[rev-vdW-DF2] NaSn intermetallic (Cmcm, No. 63): average volume per atom = 28 Å³/atom; vs experimental value: NaSn (I41/acd): volume = 29.73 Å³/atom (diffraction)
[rev-vdW-DF2] lithium tin germanide Li₃SnGe₂ (I4₁/a, No. 88): formation energy from the elements = -0.3 eV per atom
[DFT-r2SCAN] Sc₂TcAl intermetallic (Fm3̄m, No. 225): calculated electronic band gap = 0.0 eV
[DFT-r2SCAN] Cs11BaYZr5As12 (P1): theoretical density = 4.07 g/cm^3, energy relative to the most stable decomposition products = 53 meV per atom, E_coh = 3.46 eV per atom
[DFT-r2SCAN] RuIr2ZnGa2Ge2 (Pnn2): calculated electronic band gap = 0.2 eV
[DFT-r2SCAN] SrTeO3 (P21/c), no spin: average volume per atom = 17 Å³/atom; vs experimental value: SrTeO3 (C2): volume = 17.89 Å³/atom (295 K, diffraction)
[DFT-r2SCAN] titanium palladium nitride Ti₃PdN (Pm3̄m, No. 221): energy relative to the most stable decomposition products = 15 meV per atom
[DFT-r2SCAN] vanadium chromium boride VCr₃B₈ (Cm, No. 8): calculated electronic band gap = 0.0 eV
[DFT-r2SCAN] indium mononitride (InN) (Pm3̄n, No. 223): theoretical density = 5.60 g/cm^3, energy relative to the most stable decomposition products = 143 meV per atom, E_coh = 3.55 eV per atom; vs experimental value: InN (P63mc): density = 6.88 g/cm³, cohesive energy = 3.86 eV per atom (heats of formation)
[a fit to the RPA's screening (on r2SCAN's bands)] BiAsO₃ (P2₁/c, No. 14): screening wave vector = 1.28 Å⁻¹
[DFT-HSE06] GaN3 (P-43m): formation energy from the elements = 0.6 eV per atom
[DFT-r2SCAN] Hf2Co17 (R-3m): net magnetic moment μ = 1.4 μ_B/atom
[r2SCAN+rVV10] SrWO4 (I41/amd), (101) surface: E_surf = 0.7 J/m2
[DFT-HSE06] Cu₂InBS₄ (I4̄, No. 82): calculated smallest direct band-gap energy Eg,dir = 2.50 eV, calculated Eg^SOC = 2.45 eV, theoretical density = 4.47 g/cm^3, energy relative to the most stable decomposition products = 23 meV per atom
[G₀W₀@r2SCAN] alpha-bismuth iron oxide, start: r²SCAN: Eg (G0W0/r2SCAN) = 2.86 eV, smallest same-spin direct gap from G0W0 on top of r²SCAN = 2.95 eV, CBM spin splitting (G0W0, r²SCAN starting point) = 0.00 eV, quasiparticle spin splitting of the VB edge in r²SCAN-based G_0W_0 = 0.00 eV
[the Boltzmann equation for a metal (on r2SCAN's electron-phonon coupling, with PBEsol's spin-orbit correction)] MgPt5Si (P4/mmm), spin-orbit: if heavy: phonon-limited electrical resistivity at 300 K = 21.45 μΩ-cm, phonon-limited resistivity at 300 K along the most conductive direction (r2SCAN, with any spin-orbit correction) = 19.18 μΩ-cm, maximum-to-minimum directional resistivity ratio from r2SCAN with any spin-orbit coupling correction = 1.47, electron λ_mfp(300 K) = 6.8 nm, electron transport relaxation time τtr at 300 K (Drude model, r2SCAN, incl. any SOC correction) = 12.1 fs, 300 K resistivity of 8-nm-wide square nanowires from r2SCAN, corrected for spin-orbit interaction where applicable = 32.2 μΩ-cm